Computed values

According to r2SCAN+rVV10, Na3PO4 (Pmn21) has a net magnetic moment of 0.00 μB/atom.

According to phonons at Γ and the response to a field (r2SCAN+rVV10), Ga$_{2}$GeTe (I$\bar{4}$2d) (temperature: 300, carriers: electrons, doping: 19) has a static permittivity, as AMSET was given it of 16.1 and a polar phonon's effective energy of 23 meV.

When SrTiN2 (P4/nmm) is measured, the band gap is 1.63 eV (polycrystal, optical absorption edge). At the DD-r2SCANH with spin-orbit coupling level, SrTiN2 (P4/nmm) shows a calculated band gap of 2.07 eV.

At the an independent-particle absorption spectrum (r2SCAN+rVV10, shifted to HSE06's gap) level, In$_{2}$MgTe$_{4}$ (I$\bar{4}$) shows a calculated height of the onset of absorption above the band gap of 0.04 eV, a birefringence at 589 nm of 0.028 and a refractive index at 589 nm of 3.30.

According to a fit to the RPA's screening (on r2SCAN's bands), MgS$_{2}$Zn (P$\bar{4}$m2) has an inverse range of the screening of 1.23 Å⁻¹.

According to DFT (r2SCAN), a (112) slab of Al$_{8}$CoHf$_{2}$ (P4/mmm) (spin polarization neglected) has a work function of 4.31 eV.

According to hybrid DFT (HSE06), BLu$_{3}$O$_{6}$ (Cmc2$_{1}$) has a formation energy of -3.37 eV/atom.

According to DFT (r2SCAN), the (011) surface of NaC10NF14 (P-1) has a surface energy of 0.04 J/m2.